First-principles data

[HSE06+D3] Cu3Mg(OH)6Cl2 (P-3m1): m_spin(Cu) = 0.76 μB
[PBE] Sm-211 (BaSm2CuO5) (remark: 4f moments left out): m_spin(Cu) = 0.54 μB
[revPBE] Y-123 (Ba2YCu3O7): m_spin(Cu) = 0.00 μB
[HSE06+D3] orthorhombic LiCuVO4: m_spin(Cu) = 0.76 μB [experiment: ordered moment 0.31 μB (orthorhombically distorted inverse spinel, single crystal, for Cu, elastic neutron diffraction)]
[revPBE+D3] monoclinic CuO: m_spin(Cu) = 0.00 μB [experiment: ordered moment 0.6 μB (for Cu, approximate)]
[PBEsol] BiCu3O2(SeO3)2Cl francisite: m_spin(Cu) = 0.55 μB
[PBE] tolbachite (CuCl2) (C2/m): m_spin(Cu) = 0.48 μB [experiment: ordered moment 0.5 μB (for Cu, at 2 K, by neutron diffraction, on a powder)]
[SCAN] Cu2O(SO4) (C2/m): m_spin(Cu) = 0.69 μB [experiment: ordered moment 0.86 μB (monoclinic dolerophanite, for Cu, 1.5 K, neutron powder diffraction)]
[r2SCAN+D4] trippkeite (CuAs2O4): m_spin(Cu) = 0.69 μB
[PBEsol] Ba2Cu3O4Cl2 (I4/mmm): m_spin(Cu) = 0.40 μB [experiment: ordered moment 0.58 μB (for Cu, 5 K, neutron powder diffraction)]
[LDA] Sr2CuO2Cl2 (I4/mmm): m_spin(Cu) = 0.00 μB [experiment: ordered moment 0.34 μB (for Cu, neutron scattering)]
[r2SCAN+D4] orthorhombic CuGeO3: m_spin(Cu) = 0.69 μB
[LDA] Ca2CuO3 (Immm): m_spin(Cu) = 0.11 μB [experiment: ordered moment 0.1 μB (for Cu, approximate value)]
[PBEsol] Ba2CuTeO6 (C2/m): m_spin(Cu) = 0.53 μB
[r2SCAN0] Tl2Ba2CaCu2O8 (I4/mmm): m_spin(Cu) = 0.71 μB
[LDA] green phase BaY2CuO5: m_spin(Cu) = 0.51 μB [experiment: ordered moment 0.55 μB (orthorhombic Pnma, for Cu, neutron diffraction)]
[r2SCAN] santarosaite (CuB2O4): m_spin(Cu) = 0.70 μB
[BLYP] monoclinic CuF2 (P21/c): m_spin(Cu) = 0.62 μB [experiment: ordered moment 0.75 μB (for Cu, at 1.9 K, by neutron diffraction, on a powder)]
[vdW-DF3-opt2] CuHg(SeO3)2 (P21/c): m_spin(Cu) = 0.58 μB
[PBEsol] Dy-211 (BaDy2CuO5) (remark: 4f moments left out): m_spin(Cu) = 0.53 μB
[r2SCAN] triclinic CuWO4 (P-1): m_spin(Cu) = 0.68 μB [experiment: ordered moment 0.67 μB (for Cu)]
[r2SCAN] green phase BaTm2CuO5 (remark: 4f moments left out): m_spin(Cu) = 0.63 μB
[PBEsol] T′-Nd2CuO4 (I4/mmm) (remark: 4f moments left out): m_spin(Cu) = 0.00 μB [experiment: ordered moment 0.46 μB (for Cu, neutron scattering)]
[SCAN] Cs2CuCl4 (Pnma): m_spin(Cu) = 0.61 μB
[revPBE] perovskite KCuF3 (I4/mcm): m_spin(Cu) = 0.60 μB [experiment: ordered moment 0.54 μB (tetragonal polytype, I4/mcm, for Cu)]
[RPBE] CuAl2O4 (Fd-3m): m_spin(Cu) = 0.62 μB